First-principles data

GaAlN2 [R3m], under biaxial strain of +3% in the (11-20) plane by PET-MAD-S 1.6 (machine-learned potential) -> average volume per atom 11.4 Å3/atom
Cu2ScGaO4 [P-3m1] by MACE-MPA-0 (machine-learned potential) -> average volume per atom 12.4 Å3/atom
ZrNiSi2 [P4/mmm] by PET-OMat-S (machine-learned potential) -> average volume per atom 14.6 Å3/atom
SrZrO3 [Pm-3m], at 12 GPa by PBE -> average volume per atom 13.6 Å3/atom [experiment: SrZrO3 (Pnma) at ambient pressure: volume 13.79 Å³/atom (diffraction)]
SnSi3C2Ge2 [Pm], P = 10 GPa by GFN1-xTB (tight binding) (remark: doubtful: it relaxed to a cell whose proportions differ from the given one's by over 8%) -> average volume per atom 14.7 Å3/atom
wurtzite boron nitride, under biaxial strain of +2.4% in the (0001) plane by PBE -> average volume per atom 6.2 Å3/atom [experiment: unstrained BN (F-43m): volume 5.91 Å³/atom (diffraction)]
LiAg2Sb [Fm-3m] by SevenNet-l3i5 (machine-learned potential) -> average volume per atom 19.5 Å3/atom
Mn2FeNi3 [Pmmm] by PBEsol -> average volume per atom 10.6 Å3/atom
TaNb2AsO10 [Pm] by r2SCAN -> average volume per atom 15.3 Å3/atom
WMoN2 [Imm2] by PBEsol -> average volume per atom 9.9 Å3/atom
SiGe [P3m1], -1% uniaxial strain along [0001] by PET-OMAD-S (machine-learned potential) -> average volume per atom 21.1 Å3/atom
Fe2CoGa [P4/mmm] by PET-OMat-S (machine-learned potential) -> average volume per atom 12.0 Å3/atom [experiment: Fe2CoGa (Fm-3m): volume 11.99 Å³/atom (diffraction)]
rock-salt SrTe [Fm-3m], -0.8% biaxial strain in the (001) plane by PBEsol -> average volume per atom 35.6 Å3/atom
Ge3Si3N8 [C2] by PET-MAD-S 1.6 (machine-learned potential) -> average volume per atom 10.3 Å3/atom
InGa [R-3m] by PET-OMat-S (machine-learned potential) -> average volume per atom 23.6 Å3/atom
MoReS4 [P-6m2], P = 2 GPa by PBE+D3(BJ) -> average volume per atom 16.4 Å3/atom
Mg2PbSi [P63/mmc] by PBEsol -> average volume per atom 24.4 Å3/atom
CoNi2Cu3Sn2 [Pm], +3% [100] uniaxial strain by LDA -> average volume per atom 12.8 Å3/atom
Ba3Ti2SnO9 [P4/mmm], under biaxial strain of +2.4% in the (100) plane by rigid-ion Morse (force field) -> average volume per atom 13.6 Å3/atom
wurtzite BAs [P63mc], +1% biaxial strain in the (0001) plane by WC -> average volume per atom 13.9 Å3/atom [experiment: unstrained BAs (F-43m): volume 13.63 Å³/atom (diffraction)]
Cu2SSe [P3m1] by WC -> average volume per atom 18.7 Å3/atom
Sr2ZrFeO6 [Fm-3m] by PBEsol -> average volume per atom 12.1 Å3/atom
TaNb2CO2 [Cm], +0.5% [010] uniaxial strain by PET-OMat-S (machine-learned potential) -> average volume per atom 11.5 Å3/atom
PbF2 (lead fluoride) [Fm-3m], P = 2.5 GPa by PBE+D3(BJ) -> average volume per atom 17.1 Å3/atom [experiment: PbF2 (Fm-3m) at ambient pressure: volume 17.38 Å³/atom (diffraction)]